Q: What does r²SCAN give for Mn5Si3 (space group P63/mcm) (ε_biax = -0.5% in the (0001) plane)?
A: The ΔE vs. the undeformed cell is 1.104 meV/atom and the average in-plane normal stress (+ tensile, − compressive) is -2.752 GPa.

Q: What does r²SCAN give for Ce3Co2Zn2 (space group C2/m) (at 9 GPa)?
A: The longest Ce bond length in the first coordination shell is 2.956 Å and the relative volume change is -13.62 %.

Task: estimate the r²SCAN+rVV10 result for Zr4NiPd3P4 (space group Fmm2).
Answer: mean atomic volume 19 Å^3/atom

Q: What does r²SCAN+D3(BJ) give for C18Br6 (space group Fdd2) (at 4.5 GPa)?
A: The a-axis lattice constant is 12.07 Å, the cell parameter along the b axis is 20.76 Å, the unit-cell edge length c is 12.12 Å, the ρ_calc is 3.042 g/cc, the average nearest-neighbor distance is 1.422 Å and the minimum first-shell distance around C is 1.226 Å.
In the lab, C18Br6 (Fdd2) shows a = 13.647, b = 21.689, c = 12.508 Å (150 K, diffraction, on the paper's own axes).